* LuPd2Si2 (lutetium palladium silicide) (space group I4/mmm): PBEsol computed bandgap energy 0.00 eV; vs lab value: band gap 0 eV (a metal, no gap)